First-principles data

According to HSEsol, MgCdAs4 (space group F222) (1 + 1 superlattice) has a calculated band gap of 1.46 eV.
At the r2SCAN+SOC level, YCuIn5 (space group P4/mmm) shows a ΔEf of -0.30 eV/atom.
At the DFT-PBEsol level, CaTe (space group F-43m) (at 1.5 GPa) shows a mean atomic volume of 41.0 Å^3/atom. Experimentally, CaTe (Fm-3m) at ambient pressure has a volume of 31.93 Å³/atom (diffraction).
According to hybrid DFT (HSE06), GaAlPSb (space group Pmc2_1) (with the lattice vectors of GaAlAsSb) has a calculated lowest direct band-gap energy E_dir of 0.804 eV.
According to HISS, Hg3Mn3Se4Te2 (space group P3m1) (remark: not the ground state) has a net magnetization of 1.25 Bohr magnetons per atom.
At the PET-OMAD-S (machine-learned potential) level, C40 VSi2 shows a mean atomic volume of 12.4 Å^3/atom. When it is measured, the volume is 12.82 Å³/atom (diffraction).
According to r2SCAN+D3(BJ)-ATM, chalcopyrite CuInS2 (space group I-42d) has a mean atomic volume of 21.0 Å^3/atom. In experiments on CuInS2 (I-42d), the volume is 21.22 Å³/atom (diffraction).
At the r2SCAN0 level, SrGeSe2 (space group Cm) shows a mean atomic volume of 28.5 Å^3/atom.
According to sX-LDA, Zn2HgAsI3 (space group Pm) (+0.8% equibiaxial strain in (010)) has a calculated lowest direct band-gap energy E_dir of 1.320 eV.
At the MS0 level, NiO (space group R-3m) (-2.25% uniaxial deformation along [11-20], cell otherwise fixed) shows a max. atomic spin moment ms of 1.591 μB. When unstrained NiO (R-3m) is measured, the ordered moment is 1.94 μB (for Ni, 2 K, neutron powder diffraction).
At the PBEsol+SOC level, SrMoF6 (space group P312) shows a max. atomic spin moment ms of 1.672 μB and a largest orbital moment magnitude on any atom of 0.263 μB.
At the BLYP level, Ca2AuPd (space group P4/mmm) shows a softest optical mode frequency at q = 0 (negative if unstable) of 44.55 cm-1.